Calculated properties

crystal, symmetry, theory, remark, volume [Å³/atom], experiment
In3MgCo, Pm-3m, rVV10, -, 25.3, -
Al2InZn2, I4/mmm, r2SCAN+SOC, -, 18.3, -
MnAgSe2, P-3m1, r²SCAN, -, 20.3, -
ordered In0.75Ga0.25P, I-42m, r2SCAN+D3(BJ)-ATM, -, 24.0, -
BiSc4Te2Se, I4/mmm, r²SCAN, -, 24.8, -
Ti3Co2Cu3, P-62m, r²SCAN, -, 13.2, -
Al4Cu2WNb2, Cm, GGA-PBEsol, -, 14.8, -
Ru4CrTi3, P4/mmm, r²SCAN, -, 14.2, -
Ga2MgSiN4, I-42m, GGA-PBEsol, -, 11.0, -
Co5FeMn, P2/m, r²SCAN, doubtful, 11.5, -
Zn2PdCaGe, Imm2, GGA-PBEsol, -, 18.2, -
In3Ga2As4Sb, Cm, GGA-PBEsol, -, 27.2, -
AgCsS3, C2/c, GGA-PBEsol, -, 26.8, -
AgK2Fr3Sb2, R-3m, GGA-PBEsol, -, 41.3, -
ZrHf5C3O2, P1, GGA-PBEsol, -, 13.0, -
Ba2HgAsP, Cmc21, GGA-PBEsol, -, 30.4, -
cobalt trichloride, P-31m, rVV10, -, 20.7, -
PbSnO3, C2/m, GGA-PBEsol, -, 15.4, PbSnO3 (Fd-3m): volume 15.39 Å³/atom (diffraction)
ZrCu2Rb2S4, C2/m, HSE06, -, 22.2, -
Ni2RuVSi5, Imm2, r²SCAN, -, 13.7, -
Sr2Sc2O5, C2/m, HSE06, -, 14.8, -
PdYGe2, Cmcm, r²SCAN, -, 19.4, -
Mo3Nb2Ti, Amm2, PET-MAD-S 1.6 (machine-learned potential), -, 16.6, -
Fe6Al3InSi6, P1, GGA-PBEsol, -, 12.3, -